DFT results

When SiGe (P-6m2) (+2.4% biaxial strain in the (10-10) plane) is calculated with GFN1-xTB (tight binding), the average volume per atom is 23.8 Å^3/atom.
We ran WC on V4AlS8 (F-43m) (remark: doubtful: the average over energy may be far from the value at the Fermi level itself, and can even change the other way) and found that its spin polarization near the Fermi level is -14.66 %.
We ran PBE+D3(BJ) on In5Ga3Se5S3 (Pm) and found that its average volume per atom is 26.4 Å^3/atom.
We ran PET-OMat-S (machine-learned potential) on ilmenite-type ZnSnO3 (+1.5% biaxial strain in the (0001) plane) and found that its average volume per atom is 12.1 Å^3/atom.
When Sn2GeSi (P3m1) (+0.75% biaxial strain in the (0001) plane) is calculated with LAK, the average volume per atom is 29.8 Å^3/atom.
When BaLaGaO4 (I4mm) (+3% uniaxial strain along [001], other dimensions held) is calculated with DFT-PBE, the ⟨dNN⟩ is 2.154 Å.
We ran DFT-PBEsol on zinc-blende InBi (remark: doubtful: it includes the strain energy of another functional's geometry) and found that its energy difference ΔE with respect to the P4/nmm phase is 68.84 meV per atom.
When InAlO3 (R3c) is calculated with DFT-PBEsol, the effective mass of electrons is 0.29 mₑ.
We ran DFT-PBEsol on GaAlSb2 (R3m) (-2.25% uniaxial strain along [0001]) and found that its unit-cell edge length a is 4.366 Å, its c-axis length is 20.79 Å, its mass density is 4.939 g/cm3, its ⟨dNN⟩ is 2.633 Å, its minimum first-shell coordination distance d_min of Ga is 2.624 Å and its longest Ga bond length in the first coordination shell is 2.653 Å.
We ran DFT-PBEsol on MgSiCSe (R3m) (remark: doubtful) and found that its avg. 1NN shell distance (Si site) is 1.705 Å.
We ran optB88-vdW on FeNi3 (Pm-3m) (on the lattice of FePd3) and found that its computed electronic band gap is 0.00 eV.
When Zn6S5Se (P-4m2) (+4.5% uniaxial strain along [110]) is calculated with revPBE (remark: doubtful: it includes the strain energy of another functional's geometry), the strain energy per atom is -0.416 meV per atom.
When KF (Fm-3m) (at 4 GPa) is calculated with optB88-vdW (remark: doubtful), the hole effective mass (harmonic mean over directions) is 2.463 mₑ.
When Ce2SnS5 (Pbam) is calculated with DFT (LDA), the largest local magnetic moment (spin contribution) is 0.619 μ_B. As measured, it has an ordered moment of 1.15 μB (for Ce, in the basal plane, 1.8 K, SQUID magnetometry).
When an ultrathin sheet of HgI2 is calculated with DFT-r2SCAN, the conduction band minimum below the vacuum level is 4.70 eV.
When GeSiCSn (Pmm2) (at 5 GPa) is calculated with PBEsol+D3(BJ), the electronic DOS in a window of about ±0.2 eV centered on the Fermi energy is 0.257 states/eV per atom and the average band velocity magnitude at EF is 8.599 10⁵ m/s.
When diamond-cubic Si (Fd-3m) (at 1.5 GPa) is calculated with DFT-PBEsol (remark: without LO-TO splitting), the top zone-centre optical mode is 516 cm^-1. When Si (Fd-3m) at ambient pressure is measured, the highest zone-centre phonon is 520 cm⁻¹ (Raman scattering).
When HfSi3O8 (Fmm2) (at 6 GPa) is calculated with PET-OMat-S (machine-learned potential), the average volume per atom is 19.5 Å^3/atom.
We ran DFT (LDA) on CuS (P63mc) and found that its average volume per atom is 16.4 Å^3/atom. In the lab, CuS (P63/mmc) shows a volume of 17.01 Å³/atom (diffraction).
When ZrWMo (Imma) is calculated with vdW-DF-C09, the electronic DOS in a window of about ±0.2 eV centered on the Fermi energy is 0.507 states/eV per atom.
We ran DFT-PBEsol on 4H-SiC (-2.4% uniaxial strain along [0001], other dimensions held) and found that its lowest optical-branch frequency at the BZ center (negative for an imaginary mode) is 188.3 cm^-1 and its orientationally averaged electronic relative permittivity εr,∞ is 7.151. In the lab, unstrained SiC (4H, P63mc) shows an electronic permittivity of 6.56 (in the basal plane).
We ran DFT (LDA) on InGaAsSb (Pmm2) and found that its Debye temperature derived from elastic moduli is 249.9 K.
When AuTlTe2 (I-4m2) (on the lattice of AgTlTe2) is calculated with DFT-PBEsol, the average band velocity magnitude at EF is 7.688 10⁵ m/s.
We ran DFT-PBE on RuCuCo (Imm2) and found that its magnetization M is 0.43 Bohr magnetons per atom.